First-principles data

BiSb₃Ge₂O₁₀ (P1, #1); MACE-MPA-0 (machine-learned potential); elastic-constant Debye temperature TD 238.4 K
In₈Bi₂NiCu (I4/mmm, #139); optPBE-vdW; mean atomic volume 27 A^3/atom
Co₂IrNb (P4/mmm, #123), +0.8% biaxial strain in the (110) plane; PBEsol; intrinsic resistivity at 300 K 12 μΩ·cm
Al₃InN₃P (P3m1, #156); r2SCAN+D4 (remark: doubtful: it includes the strain energy of another functional's geometry); heat of formation -0.8 eV atom⁻¹
ZrSc₂ZnN₄ (I4̄, #82); r2SCAN+D3(BJ); mean atomic volume 14 A^3/atom
Li₃Tl₂I₅ (C2/m, #12); HSE06; mean separation ⟨d⟩ between thallium and its 7 closest neighbors 3.616 Å
Sc₂Si (P4/nmm, #129); PBEsol; basal-plane ρe-ph at room temperature 56.24 μΩ·cm; phonon-limited electrical resistivity ρc at room temperature 67.38 μΩ·cm; total EPC strength λ 0.317; electron mean free path at room temperature 3.544 nm
TaAgInSn (Pmmm); HSE06 (remark: doubtful: it includes the strain energy of another functional's geometry); heat of formation 0.3 eV atom⁻¹
In3Ga2P2Sb3 (C2); r2SCAN+D3(BJ) (remark: without LO-TO splitting); top zone-centre optical mode 339 cm⁻¹
MgCaTe₂ (P4̄m2, #115); PET-OMat-S (machine-learned potential); mean atomic volume 39 A^3/atom
B8 BaO, +1% biaxial strain in the (10-10) plane; PBEsol; E(ε) − E(0) 1.493 meV/atom; average in-plane stress (tensile positive) 1.310 GPa
Au2Al2SeS3 (P1); PBEsol; heat of formation -0.7 eV atom⁻¹
MgTe (F-43m); PBEsol; isotropic average of the lattice thermal conductivity tensor at room temperature 11.16 W/mK; mean phonon thermal conductivity κph at room temperature, excluding phonon-isotope scattering 11.51 W/mK
BiYK₂S₄ (P2/m, #10); HSE06; theoretical bandgap energy 2.8 eV
NaKRbAs (P6₃mc, #186); MS-PBEl; mean atomic volume 36 A^3/atom
PbMgF₆ (R3̄, #148), on the lattice of CdPbF6; DD-RSH-CAM; theoretical lowest direct bandgap 9.293 eV
Al₂La₆O (Fm3̄m, #225); HSE06; heat of formation -0.8 eV atom⁻¹
Al₄ScSb₄P (I4̄, #82); r2SCAN; heat of formation -0.4 eV atom⁻¹
SnIn₂Cu₂ (P3̄m1, #164); PET-MAD-S 1.6 (machine-learned potential); lowest zone-centre optic mode frequency (negative when imaginary) 69.42 cm⁻¹
B2 RhAl (Pm-3m), -3% biaxial strain in the (110) plane, other dimensions held; r2SCAN; D(E) averaged from about 0.2 eV below to about 0.2 eV above EF 0.236 states/eV per atom; mean carrier speed at the Fermi energy 6.215 10⁵ m/s; E(ε) − E(0) 41.52 meV/atom; average in-plane stress (tensile positive) -18.22 GPa
AlGaIn₂N₄ (P3m1, #156); PET-OMAD-S (machine-learned potential); heat of formation -0.4 eV atom⁻¹
MgTl2Te4 (R-3m); r2SCAN+D3(BJ); mass density 6.365 g/cm^3; avg. NN distance rNN 2.842 Å; lattice constant a 4.442 Å; c-axis lattice parameter 43.20 Å; avg. 1NN shell distance (Te site) 2.903 Å
AgCu₂K₃C₆ (C2/m, #12); r2SCAN+D4; harmonic mean of the directional hole effective masses 1.107 m0; ω_max(Γ) of the simulation cell 2003 cm⁻¹
Pt₂RhMo₃ (P4/mmm, #123), on the lattice of Ta3RhPt2; HSE06; D(E) averaged from about 0.2 eV below to about 0.2 eV above EF 0.663 states/eV per atom
RbBrF2 (P63/mmc); r2SCAN; static relative permittivity 5
PbHg2ZnS4 (I-42m); r2SCAN; mean atomic volume 26 A^3/atom
HfCdN₂ (P3m1, #156); SevenNet-0 (machine-learned potential); Hill-averaged shear modulus GH 48.44 GPa; Young's modulus (Voigt–Reuss–Hill average) 130.8 GPa; single-crystal elastic constant C11 250.9 GPa; single-crystal elastic constant C12 117.3 GPa; single-crystal elastic constant C13 85.28 GPa; single-crystal elastic constant C33 238.8 GPa
Ga₃NP₂ (C222, #21); PET-OMAD-S+D3(BJ) (machine-learned potential); heat of formation -0.3 eV atom⁻¹
β-BeO, -1% biaxial strain in the (110) plane; r2SCAN+rVV10; theoretical bandgap energy 8.1 eV; vs experiment: unstrained BeO (wurtzite, P63mc): band gap 10.6 eV
CuPdMg₄ (I422, #97); BLYP; mean atomic volume 19 A^3/atom
CdCN₂ (R3̄m, #166), -0.75% uniaxial strain along [11-20]; optB86b-vdW; mean atomic volume 13 A^3/atom; vs experiment: unstrained CdCN2 (R-3m): volume 13.10 Å³/atom (diffraction)
W₂S₃Te (P3m1, #156), -2% uniaxial strain along [11-20]; r2SCAN+D3(BJ); lowest zone-centre optic mode frequency (negative when imaginary) 24.88 cm⁻¹